Q: What does PET-OMat-S (machine-learned potential) give for RuCoAl2 (Fm-3m) (-2.4% uniaxial strain along [111]) (remark: without LO-TO splitting)?
A: The ω_max(Γ) is 366 1/cm.

Experiment gives AlN (F-43m) a highest zone-centre phonon of 646 cm⁻¹ (film, infrared spectroscopic ellipsometry).
Q: What does PBE give for the aluminum nitride AlN (uniaxial strain ∥ [11-20]: +2%, transverse dimensions constant) (remark: without LO-TO splitting)?
A: The ω_max(Γ) is 695 1/cm.

Q: What does PBE give for a 2D form of ordered AlSe0.5S0.5 (remark: without LO-TO splitting)?
A: The ω_max(Γ) is 465 1/cm.

Q: What does PET-MAD-S 1.6 (machine-learned potential) give for orthorhombic magnesium tin selenide MgSn5Se6 (Cmm2, #35) (remark: without LO-TO splitting)?
A: The ω_max(Γ) is 285 1/cm.

Task: estimate the PBE result for tetragonal intermetallic Mg2PdZn (P4/mmm, #123) (-1% uniaxial deformation along [110]) (remark: without LO-TO splitting).
Answer: ω_max(Γ) 300 1/cm

Q: What does MACE-MPA-0 (machine-learned potential) give for orthorhombic tungsten tantalum silicide WTaSi2 (Pmc21, #26) (remark: without LO-TO splitting)?
A: The ω_max(Γ) is 400 1/cm.

Task: estimate the PET-OMat-S (machine-learned potential) result for orthorhombic ordered In0.75Ga0.25Te0.875S0.125 (Amm2, #38) (remark: without LO-TO splitting).
Answer: ω_max(Γ) 277 1/cm

Q: What does PET-MAD-S 1.6 (machine-learned potential) give for trigonal VW3CN3 (P3m1, #156) (remark: without LO-TO splitting)?
A: The ω_max(Γ) is 656 1/cm.

Task: estimate the rVV10 result for trigonal tin platinum telluride SnPtTe4 (P-3m1, #164) (remark: without LO-TO splitting).
Answer: ω_max(Γ) 151 1/cm

Task: estimate the PBE result for tetragonal ordered Ge0.5Si0.5C (P-4m2, #115) (remark: without LO-TO splitting).
Answer: ω_max(Γ) 761 1/cm

In experiments on unstrained Nb3Sb (Pm-3n), the highest zone-centre phonon is 264.6 cm⁻¹ (single crystal, 33 K, Raman scattering).
Q: What does PBE give for Nb3Sb (Pm-3n) (-3.6% biaxial strain in the (001) plane) (remark: without LO-TO splitting)?
A: The ω_max(Γ) is 266 1/cm.

Task: estimate the PBEsol result for ScZnInO4 (R3m) (+3% biaxial strain in the (0001) plane) (remark: without LO-TO splitting).
Answer: ω_max(Γ) 599 1/cm

Q: What does PBE give for orthorhombic ordered In0.5Al0.5As0.5Sb0.5 (Pmm2, #25) (remark: without LO-TO splitting)?
A: The ω_max(Γ) is 315 1/cm.

Q: What does RPBE give for tetragonal ordered InP0.5As0.5 (P-4m2, #115) (+2.4% shear deformation between [110] and [001]) (remark: without LO-TO splitting)?
A: The ω_max(Γ) is 277 1/cm.

Q: What does vdW-DF-cx give for AuBr (P42/ncm) (-1.5% uniaxial strain along [100]) (remark: without LO-TO splitting)?
A: The ω_max(Γ) is 241 1/cm.

Task: estimate the PET-OMat-S (machine-learned potential) result for rhombohedral intermetallic Nb2Ni3Ag (R-3m, #166) (remark: without LO-TO splitting).
Answer: ω_max(Γ) 360 1/cm

Q: What does MACE-MPA-0+D3(BJ) (machine-learned potential) give for trigonal ordered Cd0.5Zn0.5O (P3m1, #156) (+2% biaxial (0001) strain at constant perpendicular cell length) (remark: without LO-TO splitting)?
A: The ω_max(Γ) is 499 1/cm.

Task: estimate the SevenNet-l3i5 (machine-learned potential) result for ScAlGaN3 (Cm) (remark: without LO-TO splitting).
Answer: ω_max(Γ) 710 1/cm

Task: estimate the PBEsol result for cubic LaSrAlTiO6 (F-43m, #216) (remark: without LO-TO splitting).
Answer: ω_max(Γ) 812 1/cm

Experimentally, CdS (F-43m) has a highest zone-centre phonon of 246 cm⁻¹ (film, 4.1 nm, 100 K, in situ resonant Raman).
Q: What does PBEsol give for zinc-blende CdS (F-43m, #216) (biaxially strained by -0.75% in the (110) plane) (remark: without LO-TO splitting)?
A: The ω_max(Γ) is 238 1/cm.

Task: estimate the PBEsol result for monoclinic ordered Mg0.25Cd0.25Zn0.5Se (Cm, #8) (remark: without LO-TO splitting).
Answer: ω_max(Γ) 304 1/cm

Task: estimate the PBE result for tetragonal ordered HgSe0.5Te0.5 (P-4m2, #115) (remark: without LO-TO splitting).
Answer: ω_max(Γ) 137 1/cm

Q: What does r2SCAN give for tetragonal ordered SnS0.5Te0.5 (P4/mmm, #123) (pressure: 1 GPa) (remark: without LO-TO splitting)?
A: The ω_max(Γ) is 104 1/cm.

Experiment gives unstrained BaTiO3 (P4mm) a highest zone-centre phonon of 519 cm⁻¹ (polycrystal, Raman).
Task: estimate the PBE result for tetragonal BaTiO3 (P4mm, #99) (biaxially strained by +0.75% in the (001) plane) (remark: without LO-TO splitting).
Answer: ω_max(Γ) 556 1/cm

Q: What does SevenNet-0 (machine-learned potential) give for a sheet of ZrPtS4 (remark: without LO-TO splitting)?
A: The ω_max(Γ) is 317 1/cm.

Task: estimate the MACE-MPA-0 (machine-learned potential) result for rhombohedral LiHNb2O6 (R3, #146) (remark: without LO-TO splitting).
Answer: ω_max(Γ) 1232 1/cm

Task: estimate the PBE result for rhombohedral ordered Mg0.5Zn0.5O (R-3m, #166) (+3% uniaxial deformation along [0001]) (remark: without LO-TO splitting).
Answer: ω_max(Γ) 508 1/cm

Task: estimate the PET-OMat-S (machine-learned potential) result for trigonal ordered Sn0.2Si0.8C (P3m1, #156) (biaxially strained by -2.4% in the (0001) plane) (remark: without LO-TO splitting).
Answer: ω_max(Γ) 922 1/cm

Task: estimate the r2SCAN result for GeSiO4 (F-43m) (at 5 GPa) (remark: without LO-TO splitting).
Answer: ω_max(Γ) 1229 1/cm

Q: What does r2SCAN give for inverse perovskite La3InN (biaxially strained by -3% in the (001) plane) (remark: without LO-TO splitting)?
A: The ω_max(Γ) is 341 1/cm.

Task: estimate the PET-OMAD-S (machine-learned potential) result for monoclinic ordered Ta0.25Nb0.75P (C2, #5) (remark: without LO-TO splitting).
Answer: ω_max(Γ) 391 1/cm

Q: What does MEAM (force field) give for orthorhombic intermetallic Mn2Fe5Ni (Amm2, #38) (remark: without LO-TO splitting)?
A: The ω_max(Γ) is 278 1/cm.